revTPSS predicts that HT-LiCoO₂ has a volume of 8.0 Å³ per atom. As measured, it has a volume of 8.04 Å³/atom (298 K, diffraction).